With LAK, we obtain for orthorhombic barium carbonate (No. 62) an a of 6.450 Å, a unit-cell parameter b of 5.358 Å and a c lattice constant of 8.977 Å. As measured, it has a = 6.436, b = 5.31, c = 8.912 Å (298 K, diffraction, on the paper's own axes).
Calculations on CaSiN2 (Pbca) with PBEsol yield an a of 5.105 Å, a unit-cell parameter b of 10.159 Å and a c lattice constant of 14.793 Å. Experiment gives it a = 5.123, b = 10.207, c = 14.823 Å (150 K, diffraction, on the paper's own axes).